Calculated properties

Compound  Space group  System  measured  Theory  Remark  Calculated band gap [eV]
magnesium copper gold germanide (Mg₈Cu₅AuGe₂)  No. 12  -  -  DFT-r2SCAN  -  0.0
KHTeO₃  No. 2  -  -  DFT-HSE06  -  4.6
ordered TiTa₀.₅Nb₀.₅Co₆  No. 123  +1.6% uniaxial strain parallel to [100]  -  HSE12  -  0.0
TiRh4Al5  P4/mmm  -  -  DFT-HSE06  -  0.0
strontium zirconium oxide (Sr₄Zr₃O₁₀)  No. 139  +2% uniaxial strain parallel to [110]  -  DD-r2SCANH  -  5.6
strontium zinc arsenide (Sr₂Zn₂As₃)  No. 12  ε_biax = -3.6% in the (001) plane, all other strains zero  -  DFT-HSE06  -  0.6
vanadium ruthenium platinum silicide (V₂RuPt₃Si₄)  No. 115  P = 15 GPa  -  DFT (LDA)  -  0.0
ordered Cd₀.₂₅Hg₀.₂₅Zn₀.₅Te  No. 25  Pm-type order, 62% pairs of dissimilar atoms  -  DFT-HSE06  -  1.3
tin lead magnesium selenide (Sn₄PbMgSe₆)  No. 12  -  -  DFT-HSE06  -  0.6
MnGeO₃  No. 63  -  -  DFT-HSE06  not the ground state  2.7
C₃H₆N₁₀O₃  No. 1  P = 6 GPa  -  PBEsol+D3(BJ)  -  1.0
lithium silver carbide (LiAgC₂)  No. 187  -1.5% (0001) biaxial strain  -  DFT-PBEsol  -  1.0
Sc3CoAg2  Cmmm  +2.4% biaxial strain in the (001) plane, other dimensions held  -  DFT-HSE06  -  0.0
intermetallic Ta₂Nb₂Ni₅  No. 71  -  -  DFT-HSE06  -  0.0
BiSb₅S₂Te₇  No. 8  -  -  DFT (LDA)  -  0.2
Cs₃RbOBr₂  No. 71  -  -  DSH  -  3.7
NaSn2As2  R-3m  -0.75% uniaxial strain along [1-100]  unstrained NaSn2As2 (R-3m): band gap 0 eV (metallic, no gap)  DFT-r2SCAN  -  0.0
Ba2SrCdTe4  P2/m  -  -  DFT-HSE06  -  1.6
KC2N2I  C2/m  -1% uniaxial strain along [010]  -  DD-RSH-CAM  -  7.8
intermetallic AgCd  No. 221  -  band gap 0 eV (metallic, no gap)  DFT-r2SCAN  -  0.0
potassium lanthanum zirconium oxide (KLaZr₂O₆)  No. 38  -  -  DFT-HSE06  -  4.8
C₁₈H₁₄O₂Se₂  No. 2  -  -  r2SCANh  -  1.5
intermetallic YLu₅Ru₄Ni₂  No. 139  -  -  HSEsol  -  0.0
ordered Hf₀.₈Zr₀.₂Se₁.₆Te₀.₄  No. 156  P = 8 GPa  -  rVV10  -  0.0